Crystal & Symmetry & System & Functional & Remark & Calculated E_gap [eV] & measured \\
\hline
Sc2Ir3Sn2 & R3m & - & optB88-vdW & - & 0.00 & - \\
F6HgN6Zn2 & C2/m & - & HSE06 hybrid DFT & - & 5.30 & - \\
As3Ga7N3Sb & Imm2 & - & HSE06 hybrid DFT & - & 0.00 & - \\
Ag2HgSe2SiTe2 & Pm & - & HSEsol & - & 0.48 & - \\
Al3Cu3S5Se & P31m & - & GGA-PBEsol & - & 0.89 & - \\
Mn2P & I4/mcm & - & r2SCAN meta-GGA & - & 0.00 & Mn2P (P-62m): band gap 0 eV (a metal, no gap) \\
orthorhombic AgCNS & - & [001] axis strained uniaxially by -2% & HSE06 hybrid DFT & - & 3.58 & AgCNS (C2/c): band gap 3.4 eV (powder, nanostructure, diffuse reflectance) \\
CN5Ta6 & Amm2 & - & HSE06 hybrid DFT & - & 0.00 & - \\
ordered BaTe0.5Se0.5 & P4/mmm & - & GW (G0W0@HSE06) & - & 2.18 & - \\
Kr & Fm-3m & - & rev-vdW-DF2 & - & 7.02 & Kr (solid): band gap 11.6 eV (between occupied and unoccupied single-particle bands) \\
Pb2CdSnS4 & R-3m & - & HSE06 hybrid DFT & - & 0.81 & - \\
ordered Sn0.5Ge0.5S0.5Se0.5 & P21/m & - & rev-vdW-DF2 & - & 0.62 & - \\
TiNi4Au & F-43m & at 2.5 GPa & optB88-vdW & - & 0.00 & - \\
ZnRhTe & F-43m & on the lattice of MnRhTe & GGA-PBEsol & - & 0.00 & - \\
C2Fe4SeSn & P-6m2 & at the lattice parameters of V4SnC2Se & PBEsol+DMFT & - & 0.00 & - \\
Cd2La5Sn & I4/mcm & (001)-plane biaxial strain: -2.4% & mBEEF & - & 0.00 & - \\
Ag3Na3Sb2 & R-3m & - & HSE06 hybrid DFT & - & 0.82 & - \\
ordered Mg0.5Hg0.5S0.25Te0.75 & P3m1 & - & TPSSh & - & 0.32 & - \\
1T-PtS2 & P-3m1 & +6.75% shear strain between [11-20] and [0001] & HSE06+D3 & - & 1.18 & unstrained PtS2 (P-3m1): band gap 0.95 eV \\
Ag2GeSTe2 & Cmc21 & - & HSE06 hybrid DFT & - & 0.65 & - \\
Mo3InO9 & P6mm & +3.6% uniaxial strain along [0001] & PBEsol+DMFT & - & 0.00 & - \\
AlBiMg2O6 & R3 & - & HSE06 hybrid DFT & - & 3.24 & - \\
Br7STa3 & Cm & [010] axis strained uniaxially by -3% & HSE12 & - & 1.82 & - \\
C6H4BClF3PO2 & C2/c & - & HSE06+D3 & - & 4.32 & - \\
La3RhTe2 & I4/mmm & at the lattice parameters of La3RhSe2 & GGA-PBEsol & - & 0.00 & - \\
AuHfZn4 & F-43m & - & HSE06 hybrid DFT & - & 0.00 & - \\
Br6Pb2Sr & R-3m & at the lattice parameters of CaPb2Br6 & r2SCAN meta-GGA & - & 3.06 & - \\
B2 MnPd & - & (111)-plane biaxial strain: -1% & HSE06 hybrid DFT & not the ground state & 0.00 & unstrained MnPd (P4/mmm): band gap 0 eV (metallic, no gap) \\
3R-CCl2Lu2 & - & [1-100] axis strained uniaxially by -1% & HSE06+D3(BJ) & - & 1.66 & - \\
Ni2In3 & P-3m1 & - & DFT-LDA & - & 0.00 & - \\
BaCuGe2Zn & I-4m2 & - & HSE12 & - & 0.00 & - \\
AlMn5Si2 & I4/mmm & - & HSE06 hybrid DFT & doubtful: it relaxed to a cell whose proportions differ from the given one's by over 8% & 0.00 & - \\